{"compound": "CaNi2GaO6", "space_group": "C2", "method": "r²SCAN+rVV10", "E_form [eV/atom]": -1.78}
{"compound": "TaLaO4", "space_group": "No. 88", "method": "HSE06", "computed VBM–CBM gap [eV]": 6.38}
{"compound": "Ir15Mo4P", "space_group": "No. 166", "method": "r2SCAN", "magnetic moment [μB per atom]": 0.00}
{"compound": "KYS2", "space_group": "P63/mmc", "method": "r²SCAN+rVV10", "magnetic moment [μB per atom]": 0.00}
{"compound": "Cu2CsCl3", "space_group": "No. 63", "method": "PBE", "E_form [eV/atom]": -0.99}
{"compound": "NaKTe", "space_group": "No. 194", "method": "r2SCAN", "cell volume per atom [A^3/atom]": 33.6, "measured": "NaKTe (Pnma): volume = 33.78 Å³/atom (diffraction)"}
{"compound": "TaLu2RbO6", "space_group": "No. 4", "method": "PBEsol", "magnetic moment [μB per atom]": 0.00}
{"compound": "InRh2Ce", "space_group": "No. 139", "method": "PBE", "cell volume per atom [A^3/atom]": 19.2}
{"compound": "ZnNa2GeO4", "space_group": "No. 82", "method": "r²SCAN+rVV10", "shear modulus G [GPa]": 25, "Young's modulus of elasticity [GPa]": 67}
{"compound": "NiReF6", "space_group": "R-3", "method": "PBE+U", "mass density [g/cm3]": 5.40}
{"compound": "Ruddlesden-Popper Al2La2SrO7", "method": "PBE0", "cell volume per atom [A^3/atom]": 12.0}
{"compound": "KCu4P3O12", "space_group": "No. 2", "method": "r2SCAN", "E_form [eV/atom]": -1.79}
{"compound": "AgScSn2S6", "space_group": "C2/m", "method": "r2SCAN", "cell volume per atom [A^3/atom]": 22.4}
{"compound": "AgCuS", "space_group": "Pnma", "method": "HSE06", "computed VBM–CBM gap [eV]": 1.22, "measured": "AgCuS (room-temperature orthorhombic (beta), Cmc21): band gap = 0.9 eV (optical diffuse reflectance)"}
{"compound": "Y8C4I5", "space_group": "No. 10", "method": "r²SCAN+rVV10", "magnetic moment [μB per atom]": 0.00}
{"compound": "CrCo2LiO4", "space_group": "No. 15", "method": "r²SCAN+U", "cell volume per atom [A^3/atom]": 9.2}